Simulation summary

PET-MAD-S 1.6 (machine-learned potential) predicts that monoclinic Ba-Sr-Ga compound BaSrGa8 (C2/m) (uniaxial [100] strain of -2%) has a volume of 21.4 Å³/atom. PBEsol gives a nanosheet of titanium vanadium oxide TiVO4 (uniaxial strain of +0.75% in the sheet plane, transverse to the shortest primitive vector) a lattice constant a of 2.905 Å, a lattice constant b of 5.113 Å, a mean distance to the nearest neighbour of 1.937 Å, a height between the outermost atoms of 1.933 Å, a shortest distance from Ti to its first shell of neighbours of 1.949 Å and a longest distance from Ti to its first shell of neighbours of 1.979 Å. PBE gives trigonal zirconium indium telluride Zr2InTe3 (P-3m1) a calculated band gap of 0.00 eV. PBEsol predicts that tetragonal Pt-Cu compound Pt2Cu (I4/mcm) has an energy of formation of 0.11 eV/atom. PET-OMat-S (machine-learned potential) gives tetragonal In2PAs (P-4m2) a shear modulus (Hill average) of 28.59 GPa, a Young's modulus (Hill average) of 72.63 GPa, an elastic constant C11 of 97.45 GPa, an elastic constant C12 of 21.06 GPa, an elastic constant C13 of 39.93 GPa and an elastic constant C33 of 77.42 GPa. As measured, unstrained V2O3 (R-3c) has a volume of 9.86 Å³/atom (diffraction). PET-OMat-S (machine-learned potential) gives corundum-type V2O3 (R-3c) (+2% uniaxial strain along [1-100]) a volume of 10.8 Å³/atom. PBEsol gives FeCoPtNi (Pmmm) (-1% uniaxial strain along [010]) a largest spin moment on one atom of 2.841 μB, an energy relative to the unstrained cell of 0.698 meV/atom and a uniaxial stress, positive in tension of -1.747 GPa. rSCAN predicts that anti-ThCr2Si2-type BiEr2O2 (I4/mmm) (pressurized to 4 GPa) has a spin polarisation near the Fermi level of -94.76 % and a largest spin moment on one atom of 2.771 μB.